First-principles data

At the r2SCAN+D3(BJ)-ATM level, the rubidium lithium zirconium fluoride RbLiZrF₆ (space group P312, #149) (using the CsLiZrF₆ cell parameters) shows a lowest optical phonon at the zone centre (negative if imaginary) of 52.34 cm⁻¹, a mean electronic relative permittivity of 1.886, a long-wavelength refractive index (mean over directions) of 1.373 and a birefringence (extraordinary less ordinary index) of -0.019.

According to PBEsol, Sc6AlGaSi4 (space group C2/m) (-1.6% biaxial strain in the (001) plane) has a lowest optical phonon at the zone centre (negative if imaginary) of 114.8 cm⁻¹.

At the rev-vdW-DF2 level, PbTe (space group P63/mmc) (+2.4% biaxial strain in the (11-20) plane) shows a lowest optical phonon at the zone centre (negative if imaginary) of -51.49 cm⁻¹.

According to r2SCAN+D4, 3R-CuAlO₂ (ε_[112̄0] = +0.8%, uniaxial) has a lowest optical phonon at the zone centre (negative if imaginary) of 157.3 cm⁻¹, a mean electronic relative permittivity of 5.253 and a long-wavelength refractive index (mean over directions) of 2.292. When unstrained CuAlO2 (R-3m) is measured, the electronic permittivity is 3.6 (single crystal, along c, refractive index from interference fringes).

At the r²SCAN level, the lutetium ruthenium boride LuRu₃B (space group Pm3̄m, #221) shows a lowest optical phonon at the zone centre (negative if imaginary) of -50.81 cm⁻¹.

According to MACE-MPA-0+D3(BJ) (machine-learned potential), ordered Ga₀.₈Al₀.₂P₀.₆As₀.₄ (space group R3m, #160) has a lowest optical phonon at the zone centre (negative if imaginary) of 46.80 cm⁻¹.

According to r²SCAN, ordered Mg₀.₅Cd₀.₂₅Zn₀.₂₅Te (space group I4̄, #82) has a lowest optical phonon at the zone centre (negative if imaginary) of 49.38 cm⁻¹, a mean lattice thermal conductivity at 300 K of 6.835 W/(m K), a lattice thermal conductivity across the c axis at 300 K of 6.988 W/(m K), a lattice thermal conductivity along the c axis at 300 K of 6.528 W/(m K) and a mean lattice thermal conductivity at 300 K with a single isotope of each element of 7.006 W/(m K).

According to PBEsol, the potassium palladium selenide K₂Pd₃Se₄ (space group Fmmm, #69) has a lowest optical phonon at the zone centre (negative if imaginary) of 68.36 cm⁻¹.

According to PBEsol, Cs₃Cl₂Br (space group P3̄m1, #164) has a lowest optical phonon at the zone centre (negative if imaginary) of 39.93 cm⁻¹.

According to HISS, ordered Na₀.₅Li₀.₅Se (space group P6̄m2, #187) has a lowest optical phonon at the zone centre (negative if imaginary) of -49.07 cm⁻¹.

According to PBEsol, ZrNiSi (space group Imma) has a lowest optical phonon at the zone centre (negative if imaginary) of 134.9 cm⁻¹, an electron-phonon coupling constant λ of 0.346 and an electrons' mean free path at 300 K of 3.725 nm.

At the r2SCAN+D3(BJ) level, Ti4S2Se5Te (space group P3m1) shows a lowest optical phonon at the zone centre (negative if imaginary) of 20.41 cm⁻¹.

According to PET-OMat-S (machine-learned potential), the barium strontium germanide BaSrGe (space group F4̄3m, #216) has a lowest optical phonon at the zone centre (negative if imaginary) of 92.99 cm⁻¹.

According to HSE06, PdSb2 (space group Pnnm) (-2.4% uniaxial strain along [010]) has a lowest optical phonon at the zone centre (negative if imaginary) of 70.97 cm⁻¹.

According to PET-OMat-S (machine-learned potential), ordered LiMg₀.₅Zn₀.₅As (space group P4̄m2, #115) has a lowest optical phonon at the zone centre (negative if imaginary) of 101.9 cm⁻¹.

At the PBEsol level, ScSnIO₆ (space group P312, #149) shows a lowest optical phonon at the zone centre (negative if imaginary) of 74.33 cm⁻¹.